orthorhombic Zr$_{2}$PdSi$_{2}$ [Immm, orthorhombic] by GGA-PBEsol -> volume 17 Å³ per atom
orthorhombic Hf$_{3}$NbMn$_{4}$ [Pmmm, orthorhombic] by MACE-MPA-0 (machine-learned potential) -> volume 15 Å³ per atom
TaCo2Al5 [I4/mmm], at 3 GPa by HSE -> volume 13 Å³ per atom
In5BN5As [Cm] by GGA-PBEsol (remark: doubtful: the cells may differ in a second way, such as a distortion that only some of them made, so their differences needn't come from the stated change) -> volume 16 Å³ per atom
orthorhombic C$_{4}$H$_{12}$Si [Pnma, orthorhombic], at 6 GPa by SevenNet-l3i5+D3(BJ) (machine-learned potential) -> volume 7 Å³ per atom
rhombohedral CdHfO$_{3}$ [R$\bar{3}$, rhombohedral] by HSE -> volume 13 Å³ per atom
tetragonal Ti$_{2}$FeCo [P4/mmm, tetragonal] by MACE-MPA-0 (machine-learned potential) -> volume 13 Å³ per atom
tetragonal HfZnBi [I4/mmm, tetragonal] by PET-OMAD-S (machine-learned potential) -> volume 22 Å³ per atom
rhombohedral InAgS [R$\bar{3}$m, rhombohedral] by GGA-PBEsol -> volume 24 Å³ per atom
tetragonal Ca$_{2}$VO$_{4}$ [I4/mmm, tetragonal] by GGA-PBEsol -> volume 12 Å³ per atom
monoclinic K$_{2}$Ga$_{2}$As$_{3}$ [P2$_{1}$/c, monoclinic], +1.5% uniaxial strain along [100] by PET-OMAD-S (machine-learned potential) -> volume 26 Å³ per atom; vs lab value: unstrained K2Ga2As3 (P21/c): volume = 25.95 Å³/atom (diffraction)
AuCu3-type YSn$_{3}$ by r²SCAN -> volume 26 Å³ per atom
chalcopyrite CuBSe$_{2}$ by HSE -> volume 17 Å³ per atom
PdZn [Pmmn] by HSE -> volume 15 Å³ per atom; vs lab value: PdZn (P4/mmm): volume = 14.06 Å³/atom (diffraction)
monoclinic Fe$_{2}$Pt$_{2}$Ni$_{5}$ [C2/m, monoclinic] by MACE-MPA-0 (machine-learned potential) -> volume 12 Å³ per atom
cubic Sr$_{3}$SnS [Pm$\bar{3}$m, cubic] by optB86b-vdW -> volume 35 Å³ per atom